Q: What does PBE+D3(BJ) give for VTa3S7Se (P3m1) (lattice parameters set to Ta3NbS7Se values)?
A: The magnetic moment is 0.07 μB per atom.

Q: What does PET-OMat-S (machine-learned potential) give for V5ZrCN5 (P3m1) (under biaxial strain of +2% in the (0001) plane, other dimensions fixed)?
A: The energy relative to the unstrained cell is 14.70 meV/atom and the mean in-plane stress, positive in tension is 12.05 GPa.

Measurements on unstrained V3Si (Pm-3n) find a volume of 13.24 Å³/atom (diffraction).
Task: estimate the PBE result for A15 trivanadium silicide (Pm-3n) ((001)-plane biaxial strain: +2%).
Answer: volume 13.3 Å³ per atom

Task: estimate the LDA result for Pt2Fe3 (P4/mmm) (FM spin arrangement).
Answer: density of states within about 0.4 eV of the Fermi level 0.906 states/eV per atom, spin polarisation near the Fermi level -29.23 % and largest spin moment on one atom 2.925 μB

Experimentally, unstrained TiN (Fm-3m) has a volume of 9.51 Å³/atom (diffraction).
Task: estimate the PBE result for rock-salt titanium nitride (Fm-3m) ((001)-plane biaxial strain: -1.5%).
Answer: volume 9.3 Å³ per atom

Q: What does PBE give for Al6Ni6RuSc4 (Im-3m)?
A: The largest spin moment on one atom is 0.000 μB.

Task: estimate the PET-OMAD-S (machine-learned potential) result for PtWS4 (P2/m) (remark: doubtful: it includes the strain energy of another functional's geometry).
Answer: formation energy -0.37 eV per atom

Task: estimate the LDA result for CdSn2CaO4 (Pm) (remark: doubtful).
Answer: hole mass (harmonic mean over directions) 1.488 m_e

Q: What does PBEsol give for Y5Pb3 (P63/mcm)?
A: The density is 7.826 g/cm³, the mean distance to the nearest neighbour is 3.106 Å, the lattice constant a is 8.937 Å, the lattice constant c is 6.541 Å and the mean distance from the Pb site to its 11 nearest neighbours is 3.353 Å.

Q: What does LDA give for CuAl (Pm-3m) (under 6 GPa)?
A: The density of states within about 0.2 eV of the Fermi level is 0.316 states/eV per atom.

Task: estimate the PBEsol result for hexagonal Na3Sb (P63/mmc) (-0.8% biaxial strain in the (0001) plane).
Answer: lowest optical phonon at the zone centre (negative if imaginary) 45.28 cm⁻¹

Experimentally, unstrained Fe0.6Ni0.4 (alloy, Fm-3m) has a saturation moment per atom of 1.78 μB (magnetisation).
Task: estimate the PBEsol result for Ni2Fe3 (Fmmm) (under biaxial strain of +1% in the (001) plane, other dimensions fixed).
Answer: magnetic moment 1.69 μB per atom

Experiment gives GaP (F-43m) an electronic permittivity of 9.1 (300 K) and a refractive index of 3.31 (visible).
Task: estimate the r2SCAN result for wurtzite gallium phosphide (P6_3mc).
Answer: lowest optical phonon at the zone centre (negative if imaginary) 81.84 cm⁻¹, mean electronic relative permittivity 9.189 and long-wavelength refractive index (mean over directions) 3.031

Q: What does HSE06@PBE give for PdPtNa4C4 (P-3m1)?
A: The calculated band gap is 1.30 eV.

Q: What does GW (G₀W₀@PBE) give for ordered AlP0.5As0.5 (P3m1) (uniaxial [11-20] strain of +1.5%)?
A: The calculated band gap is 1.90 eV.

Q: What does PBE give for InAlNa2Si4O12 (C2) ((001)-plane biaxial strain: +1.2%)?
A: The lattice constant a is 9.924 Å, the lattice constant b is 9.050 Å, the lattice constant c is 5.378 Å, the density is 3.570 g/cm³, the mean distance to the nearest neighbour is 1.748 Å and the shortest distance from Si to its first shell of neighbours is 1.603 Å.